Calculated properties

| crystal | space group | system | method | result | experiment |
|---|---|---|---|---|---|
| rock salt hafnium(III) nitride | Fm3̄m | at 4.5 GPa | TPSS | average DOS within approximately ±0.2 eV of the Fermi level 0.300 states/eV per atom; average vF 11.01 10⁵ m/s; Drude ħω_p (rms average over x, y and z) 9.333 eV; orientationally averaged ρλ figure of merit 6.517 10⁻¹⁶ Ω m² | HfN (Fm-3m): plasma energy 8.01 eV (film, 295 K, Drude-Lorentz fit to published optical spectra) |
| orthorhombic MoAg | Cmmm | +1.5% uniaxial strain along [100] | DFT (PBE) | average DOS within approximately ±0.2 eV of the Fermi level 0.687 states/eV per atom; average vF 5.646 10⁵ m/s | - |
| cubic TiPtAl₂ | Fm3̄m | -1% uniaxial strain along [110] | AM05 | average DOS within approximately ±0.2 eV of the Fermi level 0.843 states/eV per atom; average vF 2.461 10⁵ m/s; spin polarization ratio near the Fermi energy 45.42 %; largest on-site spin moment 1.275 Bohr magnetons | - |
| HfSnS2Se2 | - | sheet, -1.5% biaxial strain in its plane | DFT (LDA) | average DOS within approximately ±0.2 eV of the Fermi level 0.194 states/eV per atom; strain-induced change in total energy 4.933 meV atom⁻¹; mean in-plane 2D stress (positive = tensile) -1.375 N/m | - |
| TiWN2 | R-3m | at 16 GPa | DFT (PBEsol) | average DOS within approximately ±0.2 eV of the Fermi level 0.487 states/eV per atom | - |
| D019 Ti3Sn | P63/mmc | - | LDA (VWN) | average DOS within approximately ±0.2 eV of the Fermi level 1.042 states/eV per atom | - |
| orthorhombic ScB₃N₄ | Imm2 | - | vdW-DF-C09 | average DOS within approximately ±0.2 eV of the Fermi level 0.188 states/eV per atom | - |
| orthorhombic Ag₃Cu₃Sn₂ | Pmm2 | +1.5% biaxial strain in the (001) plane | DFT (r2SCAN) | average DOS within approximately ±0.2 eV of the Fermi level 0.237 states/eV per atom | - |
| orthorhombic Ni₂InSb | Pmm2 | at 4 GPa | DFT (r2SCAN) | average DOS within approximately ±0.2 eV of the Fermi level 0.378 states/eV per atom; average vF 5.371 10⁵ m/s | - |
| monoclinic Ti₂PtPdSi₄ | Pm | at 2.5 GPa | revTPSS | average DOS within approximately ±0.2 eV of the Fermi level 0.412 states/eV per atom | - |
| trigonal ZrMo₃C₂N₂ | P3̄m1 | +3% biaxial strain in the (11-20) plane | DFT (PBEsol) | average DOS within approximately ±0.2 eV of the Fermi level 0.353 states/eV per atom; strain-induced change in total energy 36.48 meV atom⁻¹; mean in-plane stress (negative in compression) 17.95 GPa | - |
| orthorhombic Y₃Hf₃CoHg₂ | Amm2 | -0.8% uniaxial strain along [010] | DFT (r2SCAN) | average DOS within approximately ±0.2 eV of the Fermi level 1.160 states/eV per atom | - |